Within HSE06, FeGa$_{3}$O$_{24}$Pb$_{4}$Sr$_{4}$V$_{4}$ [P$\bar{4}$3m, No. 215] is found to have an atomic volume of 11.5 Å3/atom.
chalcopyrite silver aluminium sulfide [I$\bar{4}$2d, No. 122] was studied in r2SCAN, where its heat of formation equals -0.92 eV/atom.
Within r2SCAN+rVV10, CeNi3 [Pmma] is found to have an atomic volume of 14.4 Å3/atom. In experiments on CeNi3 (P63/mmc), the volume is 14.80 Å³/atom (diffraction).
BaCa$_{2}$Li$_{4}$N$_{6}$Si$_{2}$ [C2/m, No. 12] was studied in DD-r2SCANH with spin-orbit coupling, where its DD-r²SCANH E$_{g}$(min. direct) − E$_{g}$(fundamental) equals 0.24 eV.
Within DD-RSH-CAM with spin-orbit coupling, AlGeNaTe$_{4}$ [I$\bar{4}$, No. 82] is found to have a calculated bandgap energy of 1.73 eV.
A dilute O solute in C$_{3}$CsSi [P$\bar{3}$m1, No. 164] was studied in r2SCAN, where its ΔH$_{sol}$(O on C site) equals 2.42 eV, its enthalpy of solution of O substituting for C at the solubility limit equals 7.22 eV and its relaxation volume of O on the C site equals -6.3 Å³.
Ga$_{2}$Sc [Imma, No. 74] was studied in r2SCAN, where its incompressibility equals 90 GPa.
The (110) surface of PrNiSn3 [Cmmm] (no spin) was studied in r2SCAN, where its surface energy equals 0.91 J/m².
Within r2SCAN, BiO$_{19}$Ta$_{7}$ [P$\bar{6}$c2, No. 188] is found to have an incompressibility of 200 GPa.
Within r2SCAN, Ti2BN [Cmcm] is found to have an incompressibility of 241 GPa.
the Mg$_{2}$PdTe$_{2}$ (101) surface [I$\bar{4}$2d, No. 122] was studied in r2SCAN+rVV10, where its surface energy equals 0.68 J/m².
Within r2SCAN, C$_{3}$Ca$_{2}$ [Pa$\bar{3}$, No. 205] is found to have an average surface energy γ$_{avg}$ of the Wulff particle of 0.80 J/m², a percentage area of the main crystallographic form in the equilibrium habit of 96 %, a flatness of the Wulff polyhedron of 1, an elongation of the equilibrium crystal shape of 1, a sphericity Ψ of the equilibrium particle shape of 0.87 and an E$_{f}$ of a 5 nm nanoparticle of -0.142 eV/atom.
Within HSE06 (on a learned potential's structures, which DFT didn't relax again where its forces were small, with any size correction from that potential's own relaxations, and in HSE06's lattice), O$_{22}$Ta$_{7}$Y$_{3}$ [P321, No. 150] (ion: Cu, by: interstitial, directions: 1) is found to have a HSE06 diffusion barrier for interstitial copper along the most favourable path of 2.58 eV.
Within r2SCAN, C$_{3}$TaW$_{3}$ [Pm$\bar{3}$m, No. 221] is found to have a density of 15.78 g cm⁻³, an energy above the lowest-energy combination of other phases of 225 meV/atom, an E$_{coh}$ of 7.89 eV/atom and a DOS(E$_{F}$) of 0.38 per eV per atom.
Within PBEsol, B$_{2}$S$_{6}$Sn$_{3}$ [R$\bar{3}$m, No. 166] is found to have an incompressibility of 30 GPa.
Within r2SCAN, He in an interstitial position in HfN$_{2}$Sc [R$\bar{3}$m, No. 166] is found to have an interstitial helium binding energy of -3.68 eV, a ΔV on adding one He atom of 5.2 Å³ and a net cell magnetic moment change ΔM for one added He atom of 0.00 μ_B.